Compound  Symmetry  Case  Method  Result  measured
Er2ZnGe4  Amm2  -  r²SCAN, with independent particles  film k at 365 nm 3.09; thin-film refractive index (n) at λ = 365 nm 2.68  -
SrLaFeSnO6  Pc  -  r²SCAN+U, with HSE06's ε∞  max. k_t² 0.3 %; largest g33 over all crystal orientations 10.1 mV m/N; maximum piezoelectric energy-harvesting FOM (e31,f)²/(ε_0ε_r) 0.5 GPa; maximum thickness-shear electromechanical coupling coefficient k² 0.3 %  -
K4HgP2  R-3m  -  r²SCAN+rVV10  phonon thermal conductivity κph in the direction where it is highest, from the Boltzmann equation with r2SCAN at room temperature 1.48 W/m-K  -
Ge(SeO3)2  P21/c  -  r²SCAN  G 29 GPa; elastic modulus (E) 72 GPa  -
KSbP2Se6  P21  -  rev-vdW-DF2  volume 27.2 Å3/atom  volume 27.52 Å³/atom (diffraction)
zirconium trisulfide (ZrS3)  P21/m  -  r²SCAN+rVV10  total magnetic moment per atom 0.00 μ_B/atom  -
EuRhIn2  Cmcm  -  r²SCAN  bulk elastic modulus 71 GPa  -
HgGa4As4Se  R3m  temperature: 300, mass of: Hg, mass: 112.4  Boltzmann equation in the hybrid HSE06, with Hg's mass set to 112.4  proportion of lattice thermal conductivity due to interband phonon tunnelling at room temperature (Boltzmann transport, HSE06, modified mass for one element) 2.27 %; Γ_4ph/Γ_total of heat-carrying modes (300 K, BTE, HSE06, modified mass for one element) 18.5 %; Λ50% of κL accumulation (300 K, BTE, HSE06, one element's mass changed) 33.0 nm; HSE06 phonon BTE thermal conductivity in the a direction at room temperature with a modified mass for one atomic species 7.95 W/m-K; b-axis lattice thermal conductivity κ_lat at room temperature with mass substitution on one element (HSE06, phonon BTE) 7.95 W/m-K; c-axis lattice thermal conductivity κl at room temperature from Boltzmann transport with the HSE06 hybrid functional and a modified mass for one element 2.80 W/m-K  -